Simulation summary

SevenNet-l3i5 (machine-learned potential) gives K2ZrF6 [P-31m] an elastic constant C44 of 17.71 GPa, a Poisson's ratio (Hill average) of 0.317, a longitudinal speed of sound in a polycrystal of 4.112 km/s, a transverse speed of sound in a polycrystal of 2.131 km/s and an elastic Debye temperature of 265.5 K.

PET-MAD-S 1.6 (machine-learned potential) gives AgCuZnGeS4 [I-4, tetragonal] an elastic constant C44 of 32.24 GPa, a Poisson's ratio (Hill average) of 0.345, a longitudinal speed of sound in a polycrystal of 4.728 km/s, a transverse speed of sound in a polycrystal of 2.302 km/s and an elastic Debye temperature of 283.7 K.

When PbTiO3 (P4mm) is measured, the C44 is 65 GPa (perovskite, 300 K, Brillouin scattering) and the Debye temperature is 337 K (polycrystal, calorimetric, specific heat). PBEsol gives tetragonal perovskite lead titanium oxide an elastic constant C44 of 56.51 GPa, a transverse speed of sound in a polycrystal of 2.422 km/s and an elastic Debye temperature of 344.5 K.

PET-OMat-S+D3(BJ) (machine-learned potential) gives the gallium aluminum nitride Ga2Al5N7 [R3m, rhombohedral] an elastic constant C44 of 105.0 GPa, a Poisson's ratio (Hill average) of 0.241, a Vickers hardness (empirical estimate) of 18.21 GPa, a longitudinal speed of sound in a polycrystal of 9.267 km/s, a transverse speed of sound in a polycrystal of 5.415 km/s and an elastic Debye temperature of 810.4 K.

PET-OMat-S (machine-learned potential) gives the palladium silver selenide Pd5AgSe [P4/mmm, tetragonal] an elastic constant C44 of 42.75 GPa, a Poisson's ratio (Hill average) of 0.373, a longitudinal speed of sound in a polycrystal of 4.171 km/s, a transverse speed of sound in a polycrystal of 1.880 km/s and an elastic Debye temperature of 247.4 K.

Stillinger-Weber (force field) gives Zn5SSe4 [I-4m2, tetragonal] an elastic constant C44 of 35.41 GPa, a Poisson's ratio (Hill average) of 0.313, a longitudinal speed of sound in a polycrystal of 4.671 km/s, a transverse speed of sound in a polycrystal of 2.435 km/s and an elastic Debye temperature of 288.5 K.

PET-OMat-S (machine-learned potential) predicts that the hafnium niobium antimonide Hf2NbSb [P4/mmm, tetragonal] has an elastic constant C44 of 58.62 GPa, a Poisson's ratio (Hill average) of 0.291, a longitudinal speed of sound in a polycrystal of 4.250 km/s, a transverse speed of sound in a polycrystal of 2.308 km/s and an elastic Debye temperature of 278.4 K.

PET-OMAD-S (machine-learned potential) gives the magnesium scandium tungsten oxide Mg2ScWO6 [R3, rhombohedral] an elastic constant C44 of 88.34 GPa, a Poisson's ratio (Hill average) of 0.290, a longitudinal speed of sound in a polycrystal of 6.905 km/s, a transverse speed of sound in a polycrystal of 3.755 km/s and an elastic Debye temperature of 563.4 K.

LDA gives the beryllium zinc sulfide BeZn3S4 [P-43m, cubic] an elastic constant C44 of 57.95 GPa, a Poisson's ratio (Hill average) of 0.294, a longitudinal speed of sound in a polycrystal of 6.064 km/s, a transverse speed of sound in a polycrystal of 3.275 km/s and an elastic Debye temperature of 420.8 K.

PET-MAD-S 1.6 (machine-learned potential) gives WRu2Si [P4/mmm] an elastic constant C44 of 125.0 GPa, a Poisson's ratio (Hill average) of 0.296, a longitudinal speed of sound in a polycrystal of 5.701 km/s, a transverse speed of sound in a polycrystal of 3.069 km/s and an elastic Debye temperature of 429.0 K.

PET-OMAD-S (machine-learned potential) predicts that the hafnium niobium vanadium nitride Hf2Nb2VN5 [P3m1, trigonal] has an elastic constant C44 of 144.7 GPa, a Poisson's ratio (Hill average) of 0.246, a longitudinal speed of sound in a polycrystal of 6.991 km/s, a transverse speed of sound in a polycrystal of 4.059 km/s and an elastic Debye temperature of 610.4 K.

PET-MAD-S 1.6 (machine-learned potential) gives In6PBi4Sb [P3m1] an elastic constant C44 of 15.67 GPa, a Poisson's ratio (Hill average) of 0.297, a longitudinal speed of sound in a polycrystal of 3.108 km/s, a transverse speed of sound in a polycrystal of 1.671 km/s and an elastic Debye temperature of 168.9 K.